Calculated properties

Ta₂ZnSi (Pmmm) by PBE → lowest optical phonon at the zone centre (negative if imaginary) -45.68 cm⁻¹
Al2B4N3Sb3 (P3m1) by rev-vdW-DF2 → density 5.030 g/cm³, mean distance to the nearest neighbour 2.023 Å, lattice constant a 3.043 Å, lattice constant c 20.77 Å, mean distance from the Sb site to its first shell of neighbours 3.075 Å
Na₂Be₃S₄ (P6̄m2), ε_biax = +2.4% in the (0001) plane by rSCAN → theoretical smallest direct gap 2.866 eV
HfWO₅ (Pmn2₁), ε_biax = +0.5% in the (010) plane by PBE0@PBE → theoretical band gap 2.9 eV
Sr2ZrTiO6 (I4/m), +3% biaxial strain in the (110) plane, other dimensions held by PBEsol (remark: doubtful: the result may have an error that comes from the set-up or the analysis) → electron effective mass 0.79 m_e
IrPd₃Si₄ (Pm) by PBEsol → density of states within about 0.2 eV of the Fermi level 0.238 states/eV per atom
MgCu2SnTe4 (I-4) by PBEsol → formation energy -0.3 eV/atom
Cd₄HgS₅ (I4̄) by Stillinger-Weber (force field) (remark: without LO-TO splitting) → highest zone-center phonon 377 cm-1
Cu (Fm-3m) by EAM (force field) → bulk modulus 139 GPa [expt.: bulk modulus 140 GPa (293 K, soft)]
Ni₄SiAs₈ (I4₁/a) by PBE → formation energy -0.1 eV/atom
Tm₅Cr₂Si₂ (Cmce) by PBE → volume 23 Å³/atom
NiSi (nickel monosilicide) (P6₃/mmc) by PBEsol → bulk modulus 181 GPa [expt.: NiSi (Pnma): bulk modulus 165 GPa (powder, 300 K, synchrotron X-ray diffraction in a diamond anvil cell)]
hcp Co (P63/mmc) by PBEsol → magnetic moment 1.6 μB/atom [expt.: saturation moment per atom 1.72 μB (from saturation magnetisation)]
rock-salt indium monophosphide (Fm3̄m) by PBEsol → elastic constant C44 28.91 GPa
InGa7P5As3 (Cm), -1% uniaxial strain along [010] by MACE-MPA-0 (machine-learned potential) → energy relative to the unstrained cell 0.744 meV/atom, uniaxial stress, positive in tension -1.056 GPa
In2GaAlO6 (Cm) by PBEsol → theoretical smallest direct gap 1.709 eV
Hf₂ZrTiO₈ (P4̄2m) by LDA → static dielectric constant 31
Mg3Sb2 (P-3m1) by BLYP+D3(BJ) → bulk modulus 49 GPa [expt.: bulk modulus 38 GPa (trigonal CaAl2Si2-type, 300 K, equation of state fit to powder XRD)]
NbWSe₄ (C2/m), +2% biaxial strain parallel to (100), zero out-of-plane strain by PBE+D3(BJ) (remark: doubtful) → density of states within about 0.4 eV of the Fermi level 0.462 states/eV per atom
BaSrTi₂S₆ (P6̄m2) by PBEsol → formation energy -1.7 eV/atom
MgCu₂ (Fd3̄m), ε_biax = -0.75% in the (111) plane by EAM (force field) → energy relative to the unstrained cell 0.912 meV/atom, mean in-plane stress, positive in tension -1.300 GPa
Ge₃Si₂C (P3m1), -1.5% biaxial strain parallel to (0001), zero out-of-plane strain by SCAN → density of states within about 0.2 eV of the Fermi level 0.079 states/eV per atom
Ni2H (R-3m) by SevenNet-l3i5 (machine-learned potential) → volume 8 Å³/atom
Cs2LiVO4 (Cmc21), +2% biaxial strain in the (001) plane by SevenNet-l3i5 (machine-learned potential) → volume 21 Å³/atom [expt.: unstrained Cs2LiVO4 (Cmc21): volume 19.02 Å³/atom (diffraction)]
Rh3Co7 (P3m1), +2% biaxial strain in the (0001) plane, other dimensions held by PBEsol → mean distance to the nearest neighbour 2.490 Å, shortest distance from Rh to its first shell of neighbours 2.559 Å, longest distance from Rh to its first shell of neighbours 2.718 Å
WMoTe4, sheet, +0.8% biaxial strain in its plane by HSE06 → theoretical band gap 1.5 eV
Ga₄TeSeS₂ (P3m1), ε_biax = -1.6% in the (0001) plane by HSE06@PBE → theoretical smallest direct gap 1.032 eV
NaAuC2N2 (R-3), -0.5% biaxial strain in the (0001) plane by PBEsol → electron effective mass 0.19 m_e
alpha-trisilicon tetranitride by PET-OMat-S+D3(BJ) (machine-learned potential) → formation energy -1.3 eV/atom [expt.: formation enthalpy -828.7 kJ/mol (powder, 298.15 K, fluorine combustion calorimetry)]
CaCdSn (P6̄2m), +2.25% shear deformation between [112̄0] and [11̄00] by LDA → theoretical band gap 0.0 eV
ZrTiSi₂ (P2₁/m) by PBEsol → volume 16 Å³/atom
rock-salt scandium(III) nitride (Fm3̄m), at 20 gigapascals by rSCAN → volume 11 Å³/atom [expt.: ScN (Fm-3m) at ambient pressure: volume 11.39 Å³/atom (diffraction)]